Calculated properties

According to r²SCAN, lithium aluminum hexahydride (#148) has a linear pressure coefficient of E_g of 13.0 meV/GPa, a computed volumetric deformation potential of the energy gap of -0.48 eV, a computed hydrostatic deformation potential of the lowest direct gap (dE/d ln V) of -0.89 eV and a bulk modulus B of 36.8 GPa. Measurements on Li3AlH6 (R-3) find a bulk modulus of 32 GPa (powder, synchrotron X-ray diffraction in a diamond anvil cell).

According to r²SCAN, Al1 Pt1 Ti2 (#123) has a volume per atom of 15.6 Å³ per atom.

According to r2SCAN+U, MnVAsO6 (P-31c) has a nearest-neighbour As–O distance of 1.83 Å, a nearest-neighbour V–O distance of 1.87 Å and a nearest-neighbour Mn–O distance of 2.20 Å.

At the r²SCAN level, Ga4 Mn1 S8 Zn1 (#5) shows a largest magnetic moment from the spin density integrated over an atomic sphere of 4.18 Bohr magnetons.

According to r2SCAN+U+rVV10, Cl6 Co1 Cs1 Y1 (#5) has a cesium 5p occupation number per atom of 6.0, an occupied Cs 5p band centre relative to the VBM of -6.05 eV, an yttrium 4d occupation number per atom of 1.6, a cobalt 3d occupation number per atom of 7.2, an occupied Co 3d band centre relative to the VBM of -2.61 eV and a chlorine 3p occupation number per atom of 5.6.

According to r2SCAN+rVV10 shifted to the HSE06 gap, Bi1 Cl6 K1 Pb1 (#163) has a photon energy hν at the 1 per micron onset of direct absorption of 4.62 eV, a computed absorption threshold measured from the band-gap energy of 0.36 eV, a photon energy hν at the 10 per micron onset of direct absorption of 4.90 eV, a 589 nm absorption coefficient due to k-conserving transitions of 0.00 per μm and a limiting efficiency of a 0.5-micrometre-thick solar cell based on the direct absorption spectrum of 0.0 %.

At the r²SCAN level, Ti2VC2 (Cmcm) shows an elastic stiffness C44 of 156 GPa, an elastic stiffness C55 of 126 GPa and an elastic stiffness C66 of 165 GPa.

According to r2SCAN+rVV10, MgIBr (C2/m) has a m_h* (DOS) of 3.9 m_e, a hole effective density of states (Nv) at room temperature of 1.9e+20 cm⁻³ and an energy separation between the two highest valence bands of 0.12 eV.